Simulation summary

formula & symmetry & system & functional & remark & result & observed \\
\hline
GaInO3 & R32 & - & LAK & - & computed VBM–CBM gap 2.63 eV & GaInO3 (β-Ga2O3 type, C2/m): band gap = 3.3 eV (approximate) \\
γ-CuI & F-43m & -2.25% biaxial strain in the (111) plane, other dimensions held & GGA-PBEsol & - & nearest-neighbor distance averaged over all atoms 2.535 Å; distance from iodine to the closest atom in its first coordination shell 2.535 Å; maximum distance from I to its first-shell neighbors 2.535 Å & - \\
Ga$_{2}$BAs$_{2}$Sb & Cm & - & PW91 & doubtful: it includes the strain energy of another functional's geometry & E$_{form}$ -0.02 eV atom⁻¹ & - \\
AgCoAl & I4mm & +3% biaxial strain in the (001) plane & revPBE & - & N(E) within ~0.2 eV of E$_{F}$ 0.489 states/eV per atom & - \\
CoNi2Cu & P-6m2 & on the lattice of RuNi2Cu & WC & - & net magnetic moment μ 0.72 μ_B/atom & - \\
zinc-blende AlAs & F-43m & -1.5% biaxial strain in the (110) plane & LDA & - & mean atomic volume 21.9 Å3/atom & unstrained AlAs (F-43m): volume = 22.67 Å³/atom (diffraction) \\
Ti$_{4}$MoN$_{5}$ & R-3m & +1.5% [0001] uniaxial strain & GGA-PBEsol & - & N(E) within ~0.2 eV of E$_{F}$ 0.424 states/eV per atom; strain-induced change in total energy 2.216 meV per atom; axial stress under uniaxial loading (tensile positive) 5.575 GPa & - \\
Sr$_{3}$P$_{4}$ & Fdd2 & - & HSE06@PBE & - & computed E$_{g}$^dir 1.700 eV & - \\
zinc-blende AlP & F-43m & - & r²SCAN & - & a-axis length 5.472 Å; density 2.349 g/cm³; nearest-neighbor distance averaged over all atoms 2.370 Å; shortest interatomic distance involving Al 2.370 Å & a = 5.463 Å (zincblende, 300 K), density = 2.42 g/cm³ \\
In$_{3}$GaSb$_{3}$As & Amm2 & - & vdW-DF-cx & doubtful & N(E) within ~0.2 eV of E$_{F}$ 0.079 states/eV per atom & - \\
ω-Zr & P6/mmm & - & r²SCAN & - & lowest optical-branch frequency at the BZ center (negative for an imaginary mode) 88.35 cm^-1 & - \\
MoO$_{2}$ & - & 2D sheet, both in-plane lattice constants changed by +4% & HSE & - & ionization potential (IP) 7.02 eV & - \\